According to vdW-DF-cx, Mg2PCl (R3m) has a K0 of 30 GPa. According to MEAM (force field), tetragonal Si₂C₃ (I4̄m2, no. 119) has a volume of 9.1 Å³/atom. At the optB88-vdW level, cubic BiZrBaNaO₆ (F4̄3m, no. 216) shows a volume of 15.1 Å³/atom. According to LDA, B1 MgO has a static k value of 9.7. Measurements on it find a static permittivity of 9.8 (at 10 GHz). According to Tersoff (force field), zinc-blende SiGe (F-43m) (at 2 GPa) has a volume of 20.8 Å³/atom. According to rVV10, trigonal InBN₂ (P3̄m1, no. 164) has a volume of 13.9 Å³/atom. According to GGA-PBE, B2 AlNi (Pm3̄m, no. 221) (+1.6% biaxial strain in the (111) plane, other dimensions held) (remark: without LO-TO splitting) has an ω_max(Γ) of 292 cm⁻¹. At the GGA-PBE level, ZnMn2Te4 (Fd-3m) (+1.5% biaxial strain in the (111) plane) shows a volume of 27.6 Å³/atom. According to GGA-PBE, cubic perovskite NbSrO₃ (Pm3̄m, no. 221) (remark: doubtful) has an electronic density of states near the Fermi level (within about 0.2 eV) of 0.251 states/eV per atom. At the r²SCAN+rVV10 level, L21 Pd₂MnSb shows a net magnetic moment μ of 1.12 μB per atom. As measured, it has a saturation moment per atom of 1.1 μB (powder). At the GGA-PBEsol level, tetragonal IrLaSi₃ (I4mm, no. 107) shows a unit-cell parameter a of 4.256 Å, a unit-cell parameter c of 9.817 Å, a ρ_calc of 7.757 g cm⁻³ and a mean distance to the closest neighbouring atom of 2.526 Å. As measured, it has a = 4.278, c = 9.831 Å (BaNiSn3 type, powder x-ray diffraction). At the SCAN level, tetragonal NbZrPb₂O₆ (P4/mmm, no. 123) shows an electronic density of states near the Fermi level (within about 0.2 eV) of 0.387 states/eV per atom. At the HSE06@PBE level, rhombohedral Li₄NCl (R3̄m, no. 166) (-3% biaxial strain in the (0001) plane, other dimensions held) shows a calculated band gap Eg of 2.74 eV. According to rev-vdW-DF2, trigonal Te (P3₂21, no. 154) (+3.6% uniaxial strain along [0001], other dimensions held) has an E_strain of 9.460 meV atom⁻¹ and a stress along the uniaxial loading direction (positive for tension) of 2.366 GPa. At the GGA-PBEsol level, orthorhombic Ag₂S (Cmcm, no. 63) (+1.2% biaxial strain in the (100) plane) shows a distance from silver to the furthest atom in its first coordination sphere of 2.630 Å and a strain component in the direction normal to (100) of -0.871 %. At the rigid-ion Morse (force field) level, Ba2ZrTiO6 (Pmm2) (+1% biaxial strain in the (001) plane) (remark: doubtful) shows an E_strain of 2.896 meV atom⁻¹ and a mean in-plane normal stress in the tension-positive convention of 3.268 GPa. At the LDA level, monoclinic AlGaLa₂O₆ (C2/m, no. 12) (-1% biaxial strain in the (001) plane) shows a volume of 10.8 Å³/atom. According to GGA-PBE, tetragonal GeO₂ (-3% biaxial strain in the (001) plane) (remark: without LO-TO splitting) has an ω_max(Γ) of 841 cm⁻¹. When unstrained GeO2 (rutile-type, P42/mnm) is measured, the highest zone-centre phonon is 873 cm⁻¹ (300 K, micro-Raman spectroscopy). According to SCAN, tetragonal TiHfPb₂O₆ (P4mm, no. 99) has a volume of 13.3 Å³/atom. At the GW (G₀W₀@PBE) level, KCdCO3F (P-6m2) shows a calculated direct band gap of 3.860 eV. In experiments on it, the optical gap is 5.46 eV (powder, UV-vis diffuse reflectance). According to GGA-PBE, Ga2B3N3P2 (Cm) has a calculated direct band gap of 1.855 eV. At the PET-OMAD-S (machine-learned potential) level, monoclinic Nb₃AsP₂ (Cm, no. 8) (Cm order with 50% unlike pairs) shows a ΔEf of -0.98 eV atom⁻¹. According to GGA-PBE, tetragonal AgLiClBr (P4/mmm, no. 123) (-2.4% biaxial strain in the (100) plane) has a calculated band gap Eg of 0.96 eV. At the GGA-PBEsol level, rhombohedral Al₂Zr₅C₃ (R3̄m, no. 166) (-1.6% uniaxial strain along [0001]) shows an electronic density of states near the Fermi level (within about 0.2 eV) of 0.288 states/eV per atom, an E_strain of 3.066 meV atom⁻¹ and a stress along the uniaxial loading direction (positive for tension) of -3.710 GPa. According to PET-OMAD-S (machine-learned potential), trigonal ordered Cd₀.₅Hg₀.₅Se (P3m1, no. 156) (-2.4% uniaxial strain along [1-100]) has an E_strain of 1.830 meV atom⁻¹ and a stress along the uniaxial loading direction (positive for tension) of -0.855 GPa. According to GGA-PBEsol, tetragonal CrNbN₂ (P4/mmm, no. 123) (on the lattice of NbVN2) has an electronic density of states near the Fermi level (within about 0.2 eV) of 0.445 states/eV per atom, an average band velocity magnitude at EF of 6.035 10⁵ m/s, a DOS spin polarization near EF of 1.49 % and a largest atomic spin magnetic moment of 2.347 μB. At the r²SCAN level, Ga2In3AlN6 (Amm2) (on the lattice of Sc2In3AlN6) shows a hole conductivity effective mass (directional harmonic mean) of 0.574 m0. At the HSE06@PBE level, monoclinic AlIn₂BN₄ (Cm, no. 8) shows a calculated direct band gap of 1.799 eV. At the GGA-PBEsol level, orthorhombic Al₃Cu₂Ir (Fmm2, no. 42) shows a ΔEf of -0.27 eV atom⁻¹. According to LDA, alpha-SnO (started as Cmce (form 2)) (remark: doubtful: it includes the strain energy of another functional's geometry) has an E − E(Cmce, form 1) of -141.2 meV atom⁻¹. According to PBE+D3(BJ), trigonal ordered CdS₀.₅Se₀.₅ (P3m1, no. 156) has a calculated band gap Eg of 0.76 eV. At the r²SCAN+rVV10 level, NiO (P4/nmm) shows an electronic density of states near the Fermi level (within about 0.2 eV) of 0.517 states/eV per atom, an average band velocity magnitude at EF of 3.791 10⁵ m/s, a DOS spin polarization near EF of 3.59 % and a largest atomic spin magnetic moment of 0.864 μB. In experiments on NiO (Fm-3m), the ordered moment is 1.8 μB (for Ni, antiferromagnetic).